Simulation summary

Q: What does r2SCAN+rVV10 give for hexagonal YRhOsS5 (yttrium rhodium osmium sulfide) (No. 186)?
A: The formation energy is -0.81 eV per atom.

Q: What does r²SCAN give for monoclinic GaTi2SiN5 (No. 15)?
A: The formation energy is -1.27 eV per atom.

Q: What does r²SCAN give for orthorhombic SrNi4CuSi3 (strontium nickel copper silicide) (No. 63)?
A: The formation energy is -0.52 eV per atom.

Task: estimate the r²SCAN result for orthorhombic SrY2ZnO5 (strontium yttrium zinc oxide) (No. 33).
Answer: formation energy -3.15 eV per atom

Q: What does r²SCAN give for orthorhombic Lu2BeO4 (lutetium beryllium oxide) (No. 70)?
A: The formation energy is -3.46 eV per atom.

Q: What does r2SCAN+rVV10 give for CsCl-type RhGa?
A: The formation energy is -0.74 eV per atom.
In experiments on RhGa (Pm-3m), the formation enthalpy is -146.4 kJ/mol (powder, high-temperature direct synthesis calorimetry).

Q: What does r2SCAN+U+rVV10 give for triclinic VMoF8 (vanadium molybdenum fluoride) (No. 2)?
A: The formation energy is -2.84 eV per atom.

Q: What does r²SCAN give for orthorhombic ZrVGe2 (zirconium vanadium germanide) (No. 55) (no spin)?
A: The formation energy is -0.62 eV per atom.

Task: estimate the r²SCAN result for triclinic CuIrO2 (copper iridium oxide) (No. 2).
Answer: formation energy -0.66 eV per atom

Task: estimate the r²SCAN result for orthorhombic Ba3Zn2O5 (barium zinc oxide) (No. 42).
Answer: formation energy -2.35 eV per atom

Task: estimate the r²SCAN result for orthorhombic Ag2AlSn3Ge3 (silver aluminum tin germanide) (No. 51).
Answer: formation energy 0.03 eV per atom

Q: What does r2SCAN+rVV10 give for OsSbTe (P21/c)?
A: The formation energy is -0.14 eV per atom.

Q: What does r2SCAN+rVV10 give for W4S9 (Amm2) (no spin)?
A: The formation energy is -0.74 eV per atom.

Q: What does r2SCAN+rVV10 give for orthorhombic GeTaS4 (No. 44)?
A: The formation energy is -0.76 eV per atom.

Task: estimate the r2SCAN+U result for monoclinic Sr2YGaO5 (strontium yttrium gallium oxide) (No. 14).
Answer: formation energy -3.13 eV per atom

Task: estimate the r²SCAN result for rhombohedral YIn4N5 (yttrium indium nitride) (No. 166).
Answer: formation energy -0.33 eV per atom